According to DFT-r2SCAN, Ni3Sb2Se2 (C2/m) has a modulus of rigidity (G) of 43.3 GPa, a modulus of elasticity in tension of 112 GPa, a transverse contraction ratio of 0.30, a ρ of 7.66 g/cm^3, a bulk modulus of 92.0 GPa and a universal anisotropic index of 0.20.

According to DFT-r2SCAN, Sr6AuZn (I4/mmm) has a modulus of rigidity (G) of 11.5 GPa, a modulus of elasticity in tension of 28.8 GPa, a transverse contraction ratio of 0.25, a ρ of 3.99 g/cm^3, a bulk modulus of 19.2 GPa and a universal anisotropic index of 0.47.

At the r2SCAN+rVV10 level, ZnIr2Te4 (Fd-3m) shows a modulus of rigidity (G) of 39.8 GPa, a modulus of elasticity in tension of 103 GPa, a transverse contraction ratio of 0.30, a ρ of 9.10 g/cm^3, a bulk modulus of 86.0 GPa and a universal anisotropic index of 0.08.

According to DFT-r2SCAN, FePd12In3 (P4/mmm) has a modulus of rigidity (G) of 45.3 GPa, a modulus of elasticity in tension of 125 GPa, a transverse contraction ratio of 0.37, a ρ of 11.2 g/cm^3, a bulk modulus of 165 GPa and a universal anisotropic index of 1.7.

At the r2SCAN+U level, Cu3Co3Te2O16 (P1) shows a modulus of rigidity (G) of 71.8 GPa, a modulus of elasticity in tension of 181 GPa, a transverse contraction ratio of 0.26, a ρ of 5.77 g/cm^3, a bulk modulus of 127 GPa and a universal anisotropic index of 0.04.

At the DFT-r2SCAN level, NaScB2O5 (P21/c) shows a modulus of rigidity (G) of 42.5 GPa, a modulus of elasticity in tension of 106 GPa, a transverse contraction ratio of 0.25, a ρ of 2.86 g/cm^3, a bulk modulus of 67.8 GPa and a universal anisotropic index of 1.1.

According to r2SCAN+rVV10, Na2AgSb (Cmcm) has a modulus of rigidity (G) of 17.0 GPa, a modulus of elasticity in tension of 42.5 GPa, a transverse contraction ratio of 0.25, a ρ of 4.46 g/cm^3, a bulk modulus of 27.9 GPa and a universal anisotropic index of 1.2.

According to DFT-r2SCAN, LaTaO4 (P21/c) has a modulus of rigidity (G) of 63.2 GPa, a modulus of elasticity in tension of 164 GPa, a transverse contraction ratio of 0.30, a ρ of 7.54 g/cm^3, a bulk modulus of 99.0 GPa and a universal anisotropic index of 6.6.

At the r2SCAN+rVV10 level, LiN3O4·2H2O (C2/c) shows a modulus of rigidity (G) of 12.0 GPa, a modulus of elasticity in tension of 30.9 GPa, a transverse contraction ratio of 0.28, a ρ of 1.92 g/cm^3, a bulk modulus of 21.7 GPa and a universal anisotropic index of 1.9.

According to DFT-r2SCAN, Fe6GaAl5 (Cmmm) has a modulus of rigidity (G) of 81.1 GPa, a modulus of elasticity in tension of 204 GPa, a transverse contraction ratio of 0.26, a ρ of 5.84 g/cm^3, a bulk modulus of 140 GPa and a universal anisotropic index of 2.1.

According to DFT-r2SCAN, ordered Mg0.5Zn2.5Ag2 (P4/mmm) has a modulus of rigidity (G) of 26.4 GPa, a modulus of elasticity in tension of 72.2 GPa, a transverse contraction ratio of 0.37, a ρ of 8.23 g/cm^3, a bulk modulus of 91.7 GPa and a universal anisotropic index of 12.

According to r2SCAN+rVV10, In3SbTe6 (P21/m) has a modulus of rigidity (G) of 11.0 GPa, a modulus of elasticity in tension of 28.7 GPa, a transverse contraction ratio of 0.31, a ρ of 6.28 g/cm^3, a bulk modulus of 22.2 GPa and a universal anisotropic index of 4.3.

According to DFT-r2SCAN, Sc4AsSe2S (P2/m) has a modulus of rigidity (G) of 55.8 GPa, a modulus of elasticity in tension of 139 GPa, a transverse contraction ratio of 0.25, a ρ of 4.67 g/cm^3, a bulk modulus of 91.1 GPa and a universal anisotropic index of 0.77.

According to r2SCAN+rVV10, Sb2O3 (C2/m) has a modulus of rigidity (G) of 14.1 GPa, a modulus of elasticity in tension of 36.3 GPa, a transverse contraction ratio of 0.29, a ρ of 5.59 g/cm^3, a bulk modulus of 22.6 GPa and a universal anisotropic index of 11. Experimentally, Sb2O3 (orthorhombic beta (valentinite), Pccn) has a bulk modulus of 40 GPa (powder, 300 K, synchrotron XRD in diamond anvil cell). Experimentally, Sb2O3 (phase not stated) has a density of 5.75 g/cm³ (pigment, from specific gravity).

At the DFT-r2SCAN level, Mn2AuS4 (Fd-3m) shows a modulus of rigidity (G) of 18.3 GPa, a modulus of elasticity in tension of 51.3 GPa, a transverse contraction ratio of 0.40, a ρ of 5.50 g/cm^3, a bulk modulus of 86.1 GPa and a universal anisotropic index of 4.1.

At the DFT-r2SCAN level, T2-MgAl2C2 shows a modulus of rigidity (G) of 101 GPa, a modulus of elasticity in tension of 245 GPa, a transverse contraction ratio of 0.22, a ρ of 2.98 g/cm^3, a bulk modulus of 140 GPa and a universal anisotropic index of 1.8.